Computed values

* sodium oxide [P42/mnm]: r2SCAN+rVV10 average volume per atom 16 Å3/atom; vs measured: Na2O (Fm-3m): volume 14.25 Å³/atom (diffraction)
* Pb2InO3F [P4/nmm]: HSE06 average volume per atom 16 Å3/atom